With r²SCAN+U, with independent particles, we obtain for Mo2O6V in P42/mnm, tetragonal a film's extinction coefficient k at 365 nm of 0.46 and a film's refractive index n at 365 nm of 2.51. With r²SCAN, we obtain for Zr3Rh3In in Cmcm an energy of formation of -0.7 eV per atom. Calculations on BiAl(BO3)2 in C2 (gap: HSE06, wavelength: 589, thickness: 500) with r²SCAN with independent particles and HSE06's gap, at long wavelengths yield a long-wave refractive index by independent particles of 1.682 and a long-wave birefringence by independent particles of 0.096. With r²SCAN, we obtain for GeS2Sc4 in I4/mmm, tetragonal a volume of 21 Å³ per atom. Calculations on Cu2AlBS4 in I-4 with HSE06 yield a calculated least direct gap of 3.02 eV, a density of 3.72 g/cm³ and an energy above competing phases of 12 meV/atom. With r²SCAN+rVV10, we obtain for mitrofanovite Pt3Te4 in R-3m a shear modulus of 35 GPa and a Young's modulus of 89 GPa. Calculations on Ge2Te3 in C2/m, monoclinic with r²SCAN+U+rVV10 yield a shear modulus of 6 GPa and a Young's modulus of 15 GPa. Calculations on the (110) surface of Cu2BeSnTe4 in I-42m with r²SCAN yield a surface energy of 0.4 J/m². Calculations on In6LaMg6(013) surface in Immm, orthorhombic with r²SCAN yield a surface energy of 0.7 J/m². With r²SCAN+rVV10, we obtain for ordered Mg0.2Cd0.8Te(101) surface in I-4m2, tetragonal a surface energy of 0.5 J/m². Calculations on the (101) surface of SrPd2Sn4 in Cmcm with r²SCAN+rVV10 yield a work function of 3.9 eV. Calculations on Zn(N3)2 in C2 with r²SCANh yield a calculated least direct gap of 4.87 eV, a density of 2.51 g/cm³ and an energy above competing phases of 441 meV/atom. Calculations on Al2GeMgN4 in I-42m, tetragonal with G₀W₀@r²SCAN, before the exciton yield a calculated band gap by G0W0, before the exciton of 5.41 eV. Calculations on La2N in R-3m, rhombohedral with optB86b-vdW yield a volume of 26 Å³ per atom. With r²SCAN, we obtain for GaN2Y in Pna21, orthorhombic a net moment of 0.0 μB per atom. Calculations on LiLuTe2 in P3m1, trigonal with r²SCAN yield a net moment of 0.0 μB per atom. Calculations on InSbSe4 in P2/m, monoclinic with r²SCAN+rVV10 yield a plasma frequency along a of 0.73 eV, a plasma frequency along b of 1.05 eV, a plasma frequency along c of 0.84 eV and a highest plasma frequency of any direction of 1.05 eV. Calculations on IrKSi in P4/nmm, tetragonal with optB86b-vdW yield an energy of formation of -0.4 eV per atom. With r²SCAN with the coupling to phonons, we obtain for Ga3PdSc3 in Cmcm, orthorhombic (spin-orbit: if heavy) a Sommerfeld coefficient γ in r2SCAN, with any correction for spin-orbit coupling of 19.17 mJ/(mol K²). Calculations on NpRh8 in I4/mmm, tetragonal with r²SCAN yield a net moment of 0.0 μB per atom. Calculations on the (10-2) surface of SrBON in P21/c with r²SCAN yield an ionization potential of 4.4 eV. Calculations on CuGaSe4Zn2 in I-4, tetragonal with r²SCAN yield a bulk modulus of 68 GPa. Calculations on Hf2Se in P-3m1, trigonal with r²SCAN yield a net moment of 0.0 μB per atom. Calculations on orthorhombic BaSi2 with HSE06 yield a calculated least direct gap of 1.41 eV and a calculated band gap with spin-orbit coupling of 1.28 eV. Experimentally, it has a band gap of 1.3 eV (orthorhombic BaSi2 type, 300 K, indirect). Experimentally, BaSi2 (Pnma) has a smallest direct gap of 1.39 eV (film, 500 nm, 295 K, direct absorption edge from photocurrent spectrum).